r²SCAN gives Pb2FeWO6 (Fm-3m) a net spin moment of 0.40 μ_B/atom. optB86b-vdW+SOC predicts that MgFeIrSn (F-43m) has a net spin moment of 0.06 μ_B/atom. revTPSS gives Fe3As (Pm-3m) a net spin moment of 1.95 μ_B/atom. r²SCAN gives Nb2WReS8 (Pmm2) (in the unit cell of Nb2WReSe8) a net spin moment of 0.12 μ_B/atom. HSE gives Fe4CoNi15 (P4/mmm) (-3% uniaxial deformation along [110], cell otherwise fixed) a net spin moment of 1.38 μ_B/atom. HSE predicts that MnZnS2 (P3m1) (spins alternating (0001) planes) has a net spin moment of 0.00 μ_B/atom. PBEsol+SOC gives NbNi7 (Fm-3m) (remark: doubtful) a net spin moment of 0.02 μ_B/atom. GGA-PBEsol predicts that Ba2MnP2O8 (C2/m) ((001) plane strained biaxially by +1.6%, remaining dimensions unchanged) has a net spin moment of 0.38 μ_B/atom. SOGGA predicts that FePtSe (P-3m1) has a net spin moment of 0.85 μ_B/atom. DFT-LDA predicts that MnNi2Al4 (R-3m) has a net spin moment of 0.24 μ_B/atom. GGA-PBEsol gives HfTiCoIn (P4mm) a net spin moment of 0.07 μ_B/atom. HSE06+D3(BJ) gives V4SeS3Te4 (Cm) a net spin moment of 0.43 μ_B/atom. optB88-vdW+SOC predicts that UPdGa (P-62m) has a net spin moment of 0.61 μ_B/atom. GGA-PBEsol predicts that Fe2Sn (P-3m1) (FM) has a net spin moment of 1.23 μ_B/atom. WC predicts that MnCu2Ga (Fm-3m) (started as Fm-3m) has a net spin moment of 0.90 μ_B/atom. mBEEF gives CrNi6Sn (P4/mmm) a net spin moment of 0.47 μ_B/atom. DFT-LDA predicts that MnVSe3 (P21/m) ((001) plane strained biaxially by +2.25%, remaining dimensions unchanged) has a net spin moment of 0.00 μ_B/atom. HSE gives Ba4NiSbO8 (Cmmm) a net spin moment of 0.07 μ_B/atom. r²SCAN predicts that GdZn2SiGe (P4/mmm) has a net spin moment of 1.44 μ_B/atom. DFT-LDA predicts that ScNi5 (P6/mmm) (shear strain of +2.25% between the [1-100] and [11-20] directions) has a net spin moment of 0.24 μ_B/atom. rev-vdW-DF2 gives TiMn2Te6 (C2/m) (shear strain of +4.5% between the [010] and [001] directions) a net spin moment of 0.54 μ_B/atom. r²SCAN predicts that MnPdNi5 (Imm2) has a net spin moment of 1.09 μ_B/atom. r²SCAN gives TiAl3-type VPt3 ((001) plane strained biaxially by +2.4%, remaining dimensions unchanged) a net spin moment of 0.27 μ_B/atom. In experiments on unstrained VPt3 (I4/mmm), the saturation moment per atom is 0.025 μB (4.2 K, high-field magnetization to 150 kOe). DFT-LDA gives URhSn (P-62m) a net spin moment of 0.69 μ_B/atom.